{"compound": "NbTiO₄", "space_group": "P-4m2", "method": "SevenNet-l3i5 (machine-learned potential)", "remark": "without LO-TO splitting", "ω_max(Γ) [cm⁻¹]": 568}
{"compound": "WTaCSi", "space_group": "C2/m", "method": "MACE-MPA-0 (machine-learned potential)", "remark": "without LO-TO splitting", "ω_max(Γ) [cm⁻¹]": 471}
{"compound": "ordered Ga₀.₅Al₀.₅P", "space_group": "R3m", "method": "PBEsol", "remark": "without LO-TO splitting", "ω_max(Γ) [cm⁻¹]": 448}
{"compound": "ordered Ge₀.₅Si₀.₅O₂", "space_group": "Cmmm", "system": "biaxially strained by +1.6% in the (001) plane", "method": "rigid-ion Morse (force field)", "remark": "without LO-TO splitting", "ω_max(Γ) [cm⁻¹]": 978}
{"compound": "W₂VGe₃Si₃", "space_group": "I4mm", "method": "PET-OMat-S (machine-learned potential)", "remark": "without LO-TO splitting", "ω_max(Γ) [cm⁻¹]": 389}
{"compound": "BaMgCd2O4", "space_group": "P4/mmm", "method": "MACE-MPA-0 (machine-learned potential)", "remark": "without LO-TO splitting", "ω_max(Γ) [cm⁻¹]": 563}
{"compound": "spinel Al₂CdS₄", "space_group": "Fd-3m", "method": "LDA", "remark": "without LO-TO splitting", "ω_max(Γ) [cm⁻¹]": 449, "observed": "Al2CdS4 (I-4): highest zone-centre phonon 449 cm⁻¹ (single crystal, Raman scattering)"}
{"compound": "Sn₂CGe", "space_group": "P-4m2", "method": "r²SCAN", "remark": "without LO-TO splitting", "ω_max(Γ) [cm⁻¹]": 479}
{"compound": "NbS2", "system": "sheet, +1% biaxial strain in its plane", "method": "PET-OMat-S (machine-learned potential)", "remark": "without LO-TO splitting", "ω_max(Γ) [cm⁻¹]": 364}
{"compound": "In2AlN3", "space_group": "Imm2", "system": "-3.6% uniaxial strain along [001]", "method": "SevenNet-l3i5+D3(BJ) (machine-learned potential)", "remark": "without LO-TO splitting", "ω_max(Γ) [cm⁻¹]": 682}
{"compound": "PbCdSeTe", "space_group": "R3m", "method": "MACE-MPA-0 (machine-learned potential)", "remark": "without LO-TO splitting", "ω_max(Γ) [cm⁻¹]": 118}
{"compound": "wurtzite SiC", "method": "EDIP (force field)", "remark": "without LO-TO splitting", "ω_max(Γ) [cm⁻¹]": 1093, "observed": "SiC (3-layer polytype, F-43m): highest zone-centre phonon 795 cm⁻¹ (Raman)"}